Within HISS, Al2In2PAsSb2 (Cm) (-1.5% uniaxial strain along [100]) is found to have a cell volume per atom of 27.3 Å^3/atom.

SrGa2O4 (strontium gallate) (Fd-3m) was studied in mTASK, where its calculated minimum direct band gap equals 4.532 eV.

ZnAl2Se4 (I-42m) was studied in evGW0@PBEsol, where its calculated E_g equals 3.51 eV. In experiments on ZnAl2Se4 (I-4), the band gap is 3.52 eV (13 K, optical energy gap).

Within MACE-MPA-0 (machine-learned potential), MgHg3ZnTe5 (R3m) (+2.4% uniaxial strain along [11-20]) is found to have an E_strained − E_unstrained of 2.397 meV/atom and a σ (uniaxial, tension positive) of 0.910 GPa.

Within rVV10, CaO4 (P2/m) is found to have a softest optical mode frequency at q = 0 (negative if unstable) of 74.28 cm⁻¹.

Within PBEsol on HSE06 bands + spin-orbit coupling, GaAl2P3 (P3m1) (under uniaxial strain of -0.8% in the [0001] direction) is found to have an electron mobility averaged over all directions at 300 K of 440.5 cm² V⁻¹ s⁻¹, an electron mobility μ_e in the loading direction at T = 300 K of 406.8 cm² V⁻¹ s⁻¹, a μ_n (⊥ stress, avg., 300 K) of 457.4 cm² V⁻¹ s⁻¹ and a Tr(μ_h)/3 at T = 300 K of 174.6 cm² V⁻¹ s⁻¹.

BaHBrCl (Pm) (+0.5% (001) biaxial strain) was studied in r2SCAN+D4 (remark: without LO-TO splitting), where its ω_max(Γ) equals 4355 cm⁻¹.

TaCoGe (P4/nmm) (under uniaxial strain of +0.75% in the [001] direction) was studied in r2SCAN+SOC, where its density of electronic states g(E) within roughly 0.2 eV on either side of the Fermi level equals 0.367 states/eV per atom, its E_strained − E_unstrained equals 0.762 meV/atom and its σ (uniaxial, tension positive) equals 2.248 GPa.

InAlSe3 (C2/m) (at 6 GPa) was studied in r2SCAN+D3(BJ), where its longest Se bond length in the first coordination shell equals 2.739 Å and its volumetric change equals -12.90 %.

Within MACE-MPA-0+D3(BJ) (machine-learned potential), Sc2GaN3 (I4/mmm) (-1% (001) biaxial strain) is found to have an E_strained − E_unstrained of 2.310 meV/atom and a ⟨σ_∥⟩ (tension positive) of -3.523 GPa.

Within DFT-PBEsol, Na2Cu2ZrTe4 (C2/m) (remark: without LO-TO splitting) is found to have an ω_max(Γ) of 198 cm⁻¹.

Within DFT-HSE06, InGaAsP (P-4m2) is found to have a calculated minimum direct band gap of 1.161 eV.